InBN2 (P-4m2) | HSE06@PBE | calculated band-gap energy: 1.80 eV
V2S2SeTe (P3m1), on the lattice of Mo2S2SeTe | PBE+D3(BJ) | electronic DOS in a window of about ±0.4 eV centered on the Fermi energy: 0.559 states/eV per atom | electron spin polarization in an energy window around E_F: -25.91 % | largest on-site spin moment: 0.857 μB
ordered Ge0.5Si1.5C3 (Cm) | DFT (r2SCAN) | a-axis lattice constant: 16.37 Å | lattice constant b: 2.796 Å | c-axis lattice parameter: 4.415 Å | ρ: 3.879 g/cm³ | mean NN distance: 1.722 Å | lattice parameter β (conventional cell): 104.0 degrees
Ga4SeS3 (P3m1), -0.8% biaxial strain in the (0001) plane | PBE+D3 (remark: doubtful) | conduction-band effective mass: 0.56 m_e
Zr2Ti4NbN7 (R-3m), +1% isotropic strain within the (0001) plane | PET-OMAD-S (machine-learned potential) | average volume per atom: 10.3 A^3/atom
Pd3Fe (Pm-3m), fixed Co3Fe cell | EAM (force field) | incompressibility: 473 GPa [experiment: Pd3Fe (atomically ordered cubic (Cu3Au type), Pm-3m): bulk modulus = 188 GPa (single crystal, high-pressure single-crystal neutron diffraction)]
ScBN2 (Pmmn), fixed AlBN2 cell | DFT-LDA | calculated minimum direct band gap: 1.028 eV
YH3O3 (P63) | DFT (PBEsol) | softest optical mode frequency at q = 0 (negative if unstable): 149.7 1/cm | ε_∞ (isotropic average): 3.474 | directionally averaged long-wavelength refractive index: 1.864 | birefringence Δn (n_e − n_o): 0.064
TiSiC2 (P3m1), +2% biaxial strain in the (0001) plane | PET-OMat-S (machine-learned potential) | average volume per atom: 12.2 A^3/atom
ZnSe, +2% biaxial strain parallel to (111), zero out-of-plane strain | PBE0 | calculated band-gap energy: 2.43 eV [experiment: unstrained ZnSe (F-43m): band gap = 2.6 eV (0 K)]
MnSTe (P-6m2), fixed ReSTe cell | DFT (PBEsol) | calculated band-gap energy: 0.00 eV
CaMn2Ga2 (I4/mmm) | MACE-MPA-0 (machine-learned potential) | polycrystalline shear modulus in the Voigt-Reuss-Hill approximation: 27.61 GPa | VRH Young's modulus: 72.13 GPa | second-order elastic constant C11: 67.85 GPa | second-order elastic constant C12: 50.39 GPa | second-order elastic constant C13: 58.62 GPa | second-order elastic constant C33: 113.5 GPa